## vanadium(V) oxide [P2₁2₁2₁]
r²SCAN+U results
volume per atom: 14.6 Å³/atom
observed: V2O5 (Pmmn): volume = 12.80 Å³/atom (292 K, diffraction)